First-principles data

1. cubic CeSn$_3$ (space group Pm-3m): r2SCAN (remark: the magnetic order is undecided) largest atomic moment 0.94 μB, magnetisation 0.11 T, size of the spin polarisation at Fermi level 10 %, lead of parallel spins over the best other order 0.8 meV per magnetic atom
2. melanothallite (Cu$_2$OCl$_2$): r2SCAN largest atomic moment 0.57 μB, magnetisation 0.00 T, lead of parallel spins over the best other order -20 meV per magnetic atom [observed: ordered moment = 0.64 μB (for Cu, powder neutron diffraction)]
3. cubic Sc$_6$Fe$_{14}$Co$_8$Al (space group Fm-3m): r2SCAN largest atomic moment 2.86 μB, magnetisation 1.31 T, size of the spin polarisation at Fermi level 24 %, lead of parallel spins over the best other order 102 meV per magnetic atom
4. Fe2V2O5F3 (space group Pm): r²SCAN+U (remark: the magnetic order is undecided) largest atomic moment 3.93 μB, magnetisation 0.63 T, lead of parallel spins over the best other order -90.5 meV per magnetic atom
5. URu2Si2 (space group I4/mmm, #139): r2SCAN largest atomic moment 2.26 μB, magnetisation 0.33 T, size of the spin polarisation at Fermi level 3 %, lead of parallel spins over the best other order 0.0 meV per magnetic atom [observed: ordered moment = 0.03 μB (for U, approximate saturation moment)]
6. monoclinic CrV$_2$O$_5$ (space group Cc): r2SCAN largest atomic moment 2.43 μB, magnetisation 0.87 T, size of the spin polarisation at Fermi level 100 %, lead of parallel spins over the best other order 24 meV per magnetic atom
7. RbFeBr3 (space group Pm-3m): HSE06 largest atomic moment 3.59 μB, magnetisation 0.00 T [observed: RbFeBr3 (P63cm): ordered moment = 2 μB (powder, for Fe, 4.5 K, collinear model, one-third of Fe moments zero, neutron diffraction)]
8. rhombohedral Gd$_3$PSe$_3$ (space group R3c): PBE largest atomic moment 6.90 μB, magnetisation 0.49 T, lead of parallel spins over the best other order -6 meV per magnetic atom
9. Mn2SnO4 (space group Cmmm): r²SCAN+U largest atomic moment 4.31 μB, magnetisation 0.00 T, lead of parallel spins over the best other order -42 meV per magnetic atom [observed: Mn2SnO4 (inverse spinel, Fd-3m): saturation moment per atom = 0.0529 μB (low temperature, canted spins)]
10. KCrF3 (space group C2/m): r2SCAN largest atomic moment 3.09 μB, magnetisation 0.00 T, lead of parallel spins over the best other order -4 meV per magnetic atom [observed: ordered moment = 3.34 μB (for Cr, at 10 K, by neutron diffraction, on a polycrystal)]
11. orthorhombic Co$_2$Ni$_2$B (space group Ibam): r2SCAN largest atomic moment 1.88 μB, magnetisation 1.03 T, size of the spin polarisation at Fermi level 40 %, lead of parallel spins over the best other order 10 meV per magnetic atom
12. cubic Li$_2$ScPb (space group Fm-3m): r2SCAN largest atomic moment 0.45 μB, magnetisation 0.00 T, size of the spin polarisation at Fermi level 0.0 %, lead of parallel spins over the best other order -19 meV per magnetic atom